Task: estimate the PET-OMAD-S (machine-learned potential) result for ZrOsIrAl (F-43m).
Answer: polycrystalline longitudinal sound velocity 5.175 km/s, transverse elastic wave velocity in the polycrystal 2.801 km/s and Debye temperature (elastic) 373.9 K

Task: estimate the DFT-PBEsol result for Ta3Nb5AlGaGe2 (P1).
Answer: polycrystalline longitudinal sound velocity 5.723 km/s, transverse elastic wave velocity in the polycrystal 3.252 km/s and Debye temperature (elastic) 421.4 K

Q: What does MACE-MPA-0 (machine-learned potential) give for MgHfNi4 (F-43m)?
A: The polycrystalline longitudinal sound velocity is 5.378 km/s, the transverse elastic wave velocity in the polycrystal is 2.849 km/s and the Debye temperature (elastic) is 400.0 K.

Q: What does DFT-PBEsol give for SrPdPt3Ag (R3m)?
A: The polycrystalline longitudinal sound velocity is 4.103 km/s, the transverse elastic wave velocity in the polycrystal is 2.078 km/s and the Debye temperature (elastic) is 264.5 K.

Task: estimate the SevenNet-l3i5 (machine-learned potential) result for Hf3TiCN3 (Pm-3m).
Answer: polycrystalline longitudinal sound velocity 6.379 km/s, transverse elastic wave velocity in the polycrystal 3.552 km/s and Debye temperature (elastic) 521.4 K

Task: estimate the DFT-r2SCAN result for Sc4Ru3Ir (Im-3m).
Answer: polycrystalline longitudinal sound velocity 5.417 km/s, transverse elastic wave velocity in the polycrystal 2.830 km/s and Debye temperature (elastic) 370.9 K

Task: estimate the DFT-PBEsol result for Na2YScSeS3 (Pm).
Answer: polycrystalline longitudinal sound velocity 5.196 km/s, transverse elastic wave velocity in the polycrystal 3.066 km/s and Debye temperature (elastic) 363.3 K

Q: What does DFT-PBEsol give for Ca2La2Al3GaSi4 (Cm)?
A: The polycrystalline longitudinal sound velocity is 5.860 km/s, the transverse elastic wave velocity in the polycrystal is 3.580 km/s and the Debye temperature (elastic) is 421.4 K.

Task: estimate the DFT-PBEsol result for La3Tl3S3Te2Se (Cm).
Answer: polycrystalline longitudinal sound velocity 3.009 km/s, transverse elastic wave velocity in the polycrystal 1.639 km/s and Debye temperature (elastic) 173.0 K

Task: estimate the DFT-PBEsol result for PtRh2 (Cmcm).
Answer: polycrystalline longitudinal sound velocity 5.188 km/s, transverse elastic wave velocity in the polycrystal 2.526 km/s and Debye temperature (elastic) 350.0 K

Q: What does DFT-PBEsol give for Sc6Ir3Cu2Ag (Immm)?
A: The polycrystalline longitudinal sound velocity is 4.692 km/s, the transverse elastic wave velocity in the polycrystal is 2.245 km/s and the Debye temperature (elastic) is 293.8 K.

Task: estimate the DFT-PBEsol result for LaInGaSn (Pmmm).
Answer: polycrystalline longitudinal sound velocity 3.829 km/s, transverse elastic wave velocity in the polycrystal 2.154 km/s and Debye temperature (elastic) 245.4 K

Task: estimate the PET-OMat-S (machine-learned potential) result for AuCu4Sn (F-43m).
Answer: polycrystalline longitudinal sound velocity 3.805 km/s, transverse elastic wave velocity in the polycrystal 1.702 km/s and Debye temperature (elastic) 233.8 K

Task: estimate the DFT-PBEsol result for Ca2AuIn3 (Cm).
Answer: polycrystalline longitudinal sound velocity 3.570 km/s, transverse elastic wave velocity in the polycrystal 1.955 km/s and Debye temperature (elastic) 222.6 K

Task: estimate the DFT-r2SCAN result for Mg2AgPtSb2 (P-4m2).
Answer: polycrystalline longitudinal sound velocity 4.136 km/s, transverse elastic wave velocity in the polycrystal 2.213 km/s and Debye temperature (elastic) 263.5 K

Q: What does DFT (LDA) give for ZnCdGeSe4 (I-4)?
A: The polycrystalline longitudinal sound velocity is 3.430 km/s, the transverse elastic wave velocity in the polycrystal is 1.856 km/s and the Debye temperature (elastic) is 211.5 K.

Measurements on InP (F-43m) find a transverse speed of sound of 3.1 km/s. Measurements on InP (zincblende, F-43m) find a longitudinal speed of sound of 5.13 km/s (300 K) and a Debye temperature of 321 K (0 K).
Q: What does DFT-PBEsol give for InP (P42/mnm)?
A: The polycrystalline longitudinal sound velocity is 4.447 km/s, the transverse elastic wave velocity in the polycrystal is 2.165 km/s and the Debye temperature (elastic) is 242.0 K.

Task: estimate the DFT-PBEsol result for MgCdSi2SbAs3 (P1).
Answer: polycrystalline longitudinal sound velocity 4.607 km/s, transverse elastic wave velocity in the polycrystal 2.446 km/s and Debye temperature (elastic) 278.6 K

Q: What does DFT-PBEsol give for ZrTiGe2Si2 (C2/m)?
A: The polycrystalline longitudinal sound velocity is 6.317 km/s, the transverse elastic wave velocity in the polycrystal is 3.721 km/s and the Debye temperature (elastic) is 487.8 K.

Q: What does HSE12s give for TiNbAl2 (Pmn21)?
A: The polycrystalline longitudinal sound velocity is 7.191 km/s, the transverse elastic wave velocity in the polycrystal is 4.138 km/s and the Debye temperature (elastic) is 540.8 K.

Task: estimate the PET-MAD-S 1.6 (machine-learned potential) result for W6SiAs (Pm-3).
Answer: polycrystalline longitudinal sound velocity 4.986 km/s, transverse elastic wave velocity in the polycrystal 2.787 km/s and Debye temperature (elastic) 374.6 K

Q: What does DFT-PBEsol give for YSc5Se3S3 (Cm)?
A: The polycrystalline longitudinal sound velocity is 6.149 km/s, the transverse elastic wave velocity in the polycrystal is 3.570 km/s and the Debye temperature (elastic) is 442.3 K.

Task: estimate the DFT-PBEsol result for BaSr3Cu2O4Se2 (I4mm).
Answer: polycrystalline longitudinal sound velocity 4.640 km/s, transverse elastic wave velocity in the polycrystal 2.615 km/s and Debye temperature (elastic) 331.3 K

As measured, TiNb2Mo (alloy, Im-3m) has a Debye temperature of 322 K (calorimetric, T^3 term of low-temperature heat capacity).
Task: estimate the PET-OMAD-S (machine-learned potential) result for TiNb2Mo (Fm-3m).
Answer: polycrystalline longitudinal sound velocity 4.931 km/s, transverse elastic wave velocity in the polycrystal 1.972 km/s and Debye temperature (elastic) 261.6 K